First-principles data

With r2SCAN, we obtain for orthorhombic NiSi (space group Pmmn) (-0.75% axial strain in the [100] direction) a maximum first-shell bond length around silicon of 2.370 Å and an average strain perpendicular to the loading direction of 0.256 %.
Measurements on Th (Im-3m) find a volume of 34.71 Å³/atom (diffraction). With LDA, we obtain for bcc Th a V/N of 30.1 A^3/atom.